Calculated properties

| Compound | Space group | Case | Method | Result | measured |
|---|---|---|---|---|---|
| rocksalt LiCl | - | +3% biaxial strain in the (110) plane | PBE+D4 | average volume per atom 17.4 Å³ per atom | unstrained LiCl (Fm-3m): volume 17.00 Å³/atom (diffraction) |
| Ge2Si3C5 | P3m1, No. 156 | - | optB88-vdW | enthalpy of formation 0.03 eV per atom | - |
| Hg5Se4Te | I-4m2, No. 119 | -1% uniaxial strain along [001] | r2SCAN | average volume per atom 30.8 Å³ per atom | - |
| Pd2AgBi | Fm-3m, No. 225 | - | PET-OMAD-S (machine-learned potential) | average volume per atom 17.6 Å³ per atom | - |